First-principles data

Compound & Space group & Theory & Mean atomic volume [Å³/atom] & experiment \\
\hline
orthorhombic ClLi$_{3}$NNi & Pmmm & DFT-r2SCAN & 15.6 & - \\
LiMoO2(AsO4) & Pna21 & DFT-r2SCAN & 14.1 & LiMoO2(AsO4) (P21): volume = 12.50 Å³/atom (298 K, diffraction) \\